Ba2SiF8 (space group C2/m); SevenNet-0 (machine-learned potential); volume per atom: 17 A^3/atom
IrRuZrSi2 (space group I-4m2); GGA-PBEsol; volume per atom: 15 A^3/atom
open-framework Si (Si24), +0.8% strain applied along the [010] axis; HSE; volume per atom: 22 A^3/atom [expt.: unstrained Si (Fd-3m): volume = 20.02 Å³/atom (298 K, diffraction)]
Sc3Sb (space group Pm-3n); OFR2; volume per atom: 22 A^3/atom
Ca2SbN3 (space group C2/c); PET-OMat-S+D3(BJ) (machine-learned potential); volume per atom: 16 A^3/atom
In5Ga3As8 (space group R3m); PET-OMAD-S (machine-learned potential); volume per atom: 26 A^3/atom
ordered Ga0.25Al0.75P0.5As0.5 (space group Cmm2); HSE12; volume per atom: 22 A^3/atom
AlBa3O (space group Pm-3m); GGA-PBEsol; volume per atom: 31 A^3/atom
Ag2Rh (space group I4/mmm); vdW-DF2; volume per atom: 18 A^3/atom
Au2Na3I (space group P4/mmm); r²SCAN; volume per atom: 25 A^3/atom
RhYH6 (space group R-3m); GGA-PBEsol; volume per atom: 8 A^3/atom
Ta2HgO6 (space group Imm2); r²SCAN; volume per atom: 13 A^3/atom
ordered Sn0.25Si0.75 (space group Cm); PET-OMAD-S (machine-learned potential); volume per atom: 23 A^3/atom
Al2GaP3 (space group Imm2); PET-MAD-S 1.6 (machine-learned potential); volume per atom: 20 A^3/atom
RuW2Mo3 (space group P4/mmm); optB88-vdW; volume per atom: 16 A^3/atom
B3As2Sb (space group I-4m2), at p = 5 GPa; GGA-PBEsol; volume per atom: 14 A^3/atom